Simulation summary

Compound & Space group & System & Method & Remark & Result & lab value \\
\hline
sodium aluminum iodide (NaAlI4) & I-4, #82 & - & PET-OMAD-S (machine-learned potential) & doubtful: it relaxed to a cell whose proportions differ from the given one's by over 8% & mean atomic volume 45.3 Å³ per atom & NaAlI4 (Pnma): volume 41.29 Å³/atom (diffraction) \\
Sc10Ge4N3 & I4/mmm, #139 & point defect F_{N} (site 1 of 2), 1 in 6 & PBEsol & - & ΔE_sub 0.73 eV & - \\